At the r2SCAN level, Cs2CaS2 (space group Ibam, no. 72) shows an average volume per atom of 38.1 Å3/atom.
According to SevenNet-l3i5 (machine-learned potential), anti-ThCr2Si2-type Er2BiO2 has an average volume per atom of 20.0 Å3/atom.
At the r2SCAN+SOC level, TiNbGe2Si2 (space group F222, no. 22) shows an average volume per atom of 15.1 Å3/atom.
At the MS2 level, FeCoAl2 (space group Fm-3m) shows an average volume per atom of 11.4 Å3/atom.
At the revTPSS level, TiPd (space group P4/nmm, no. 129) shows an average volume per atom of 15.4 Å3/atom. As measured, TiPd (Pm-3m) has a volume of 16.08 Å³/atom (diffraction).
At the PBEsol+SOC level, AlBPSb (space group P3m1, no. 156) shows an average volume per atom of 19.3 Å3/atom.
At the EAM (force field) level, Mo5PtAl2 (space group P-4m2, no. 115) shows an average volume per atom of 16.3 Å3/atom.
At the r2SCAN-L level, Ti2AlN (space group P63/mmc, no. 194) shows an average volume per atom of 13.0 Å3/atom.
At the MACE-MPA-0 (machine-learned potential) level, MnNiAl2 (space group Cmmm, no. 65) shows an average volume per atom of 12.6 Å3/atom.
According to MACE-MPA-0 (machine-learned potential), Sr3Mg2CoO6 (space group C2) has an average volume per atom of 15.7 Å3/atom.
According to SCAN, HfTiN2O (space group I4mm, no. 107) has an average volume per atom of 15.5 Å3/atom.
At the PBEsol level, LuAlSi (space group Cmcm, no. 63) shows an average volume per atom of 18.0 Å3/atom.
According to rVV10, BiRhI6 (space group C2, no. 5) (-1.5% uniaxial strain along [100]) has an average volume per atom of 38.5 Å3/atom.
According to r2SCAN, Mg2GeO4 (space group Fd-3m, no. 227) has an average volume per atom of 10.0 Å3/atom. Experiment gives it a volume of 10.01 Å³/atom (diffraction).
According to r2SCAN, ordered Cd0.2Hg0.2Zn0.6S0.6Te0.4 (space group Cm, no. 8) has an average volume per atom of 25.1 Å3/atom.
At the r2SCAN-L level, Ti4Fe (space group I4/m, no. 87) (at 12 GPa) shows an average volume per atom of 14.2 Å3/atom.